Computed values

Compound	Symmetry	System	Functional	Volume [Å³/atom]	experimental value
GdNi2B2C	I4/mmm	-	PET-OMat-S (machine-learned potential)	11.0	-
CsCl-type BaTe	-	at a pressure of 3 GPa	r2SCANh	35.3	BaTe (Fm-3m) at ambient pressure: volume = 42.62 Å³/atom (diffraction)
Br6CaSbTl	P312	-	DFT-r2SCAN	37.4	-
Ca4BiTe2I	I4/mmm	-	TPSSh	33.6	-